DFT results

At the vdW-DF2 level, ScRuSn5 (P4/mmm) shows a density of states within about 0.2 eV of the Fermi energy of 0.644 states/eV per atom. According to HSE06, SnAl2ZnLa (I4mm) (remark: doubtful: it includes the strain energy of another functional's geometry) has a ΔHf of -0.42 eV atom⁻¹. At the r²SCAN level, SrCrF6 (Fm-3m) shows a mean atomic volume of 18.9 Å³/atom. Experiment gives SrCrF6 (R-3m) a volume of 12.52 Å³/atom (diffraction). At the HSE06 level, hcp Fe (P63/mmc) shows a computed band gap of 0.00 eV. Measurements on Fe (phase not stated) find a band gap of 0 eV (a metal, no gap). According to PET-OMAD-S (machine-learned potential), Be2Mg3Se4Te (Imm2) has a lowest optical phonon frequency at Γ (imaginary shown as negative) of 38.06 cm^-1. At the MACE-MPA-0 (machine-learned potential) level, Pt6Zr2B (Fm-3m) (lattice parameters set to V2Pt6B values) shows an isotropic shear modulus μ (Hill approximation) of 20.68 GPa, an isotropic Young's modulus in the Voigt–Reuss–Hill (VRH) scheme of 60.59 GPa, an elastic tensor component C11 of 382.0 GPa, an elastic tensor component C12 of 237.4 GPa, an elastic tensor component C44 of 5.70 GPa and a VRH Poisson's ratio of 0.465. At the vdW-DF level, FeSeSN3Cl2 (P-1) shows a total magnetic moment per atom of 0.38 μB/atom. At the LDA level, bcc V ((111) biaxial strain, ε = -1%) shows a density of states within about 0.2 eV of the Fermi energy of 1.804 states/eV per atom, a mean magnitude of the group velocity on the Fermi surface of 3.935 10⁵ m/s, an E_strained − E_unstrained of 0.377 meV per atom and an average in-plane stress (tensile positive) of -0.739 GPa. At the PBEsol level, MgAu3 (I4/mmm) shows a mean atomic volume of 17.1 Å³/atom. When MgAu3 (Cmcm) is measured, the volume is 16.92 Å³/atom (diffraction). At the LDA level, SnClI (Pnma) shows a computed minimum direct energy gap of 2.302 eV. At the rMS-RPBEl level, Ni3PtFe2Mn4 (P4mm) shows a density of states within about 0.2 eV of the Fermi energy of 0.831 states/eV per atom, a spin polarization ratio near the Fermi energy of 18.98 % and a maximum site-projected spin moment of 3.484 μB. According to rev-vdW-DF2, TaPCl (Cm) (+2% equibiaxial strain in (001), other strain components zero) has a density of states within about 0.2 eV of the Fermi energy of 0.364 states/eV per atom, an E_strained − E_unstrained of 8.413 meV per atom and an average in-plane stress (tensile positive) of 3.609 GPa. At the r2SCAN+D3(BJ) level, C2H6Zn (P2_1/c) (8 GPa) shows a lowest optical phonon frequency at Γ (imaginary shown as negative) of 76.31 cm^-1. According to MACE-MPA-0 (machine-learned potential), MgCd2Sc6In3 (C2/m) has an isotropic shear modulus μ (Hill approximation) of 28.39 GPa, an isotropic Young's modulus in the Voigt–Reuss–Hill (VRH) scheme of 73.69 GPa, a VRH Poisson's ratio of 0.298, a polycrystalline longitudinal sound velocity of 4.317 km/s, a S-wave velocity of the polycrystalline material of 2.316 km/s and a Debye temperature from elastic constants of 272.4 K. At the PET-OMat-S+D3(BJ) (machine-learned potential) level, HgCl2 (Pnma) ((100) biaxial strain, ε = +1.5%) shows a mean atomic volume of 28.3 Å³/atom. Experimentally, unstrained HgCl2 (Pnma) has a volume of 27.37 Å³/atom (diffraction). At the B3LYP level, K2BaCd2Se4 (C2/m) shows a computed band gap of 2.49 eV. At the HSE06 level, Mg5CaSe6 (C2/m) ((100) biaxial strain, ε = +1.6%) shows a computed band gap of 2.85 eV. At the HSE06 level, NiSr2SeO6 (I4/m) (remark: not the ground state) shows a maximum site-projected spin moment of 1.745 μB. At the HSE06+D3(BJ) level, C7H3F2As (P2_1/m) shows a computed band gap of 2.97 eV. At the HSE06+D3 level, N3Cl (Cmc21) shows an electron effective mass m* of 1.62 m_0. According to LDA, Ba2CoPtN (P4/mmm) (at 4 GPa) has a total magnetic moment per atom of 0.00 μB/atom. At the r²SCAN level, Mg5PbSe6 (C2/m) shows a mean atomic volume of 22.1 Å³/atom. At the evGW0@r2SCAN level, TiZnF6 (Fm-3m) (12 GPa) shows a computed minimum direct energy gap of 10.14 eV. At the r²SCAN level, Cr2C (I4/mcm) (on the lattice of Cr2B) shows a density of states within about 0.2 eV of the Fermi energy of 0.839 states/eV per atom.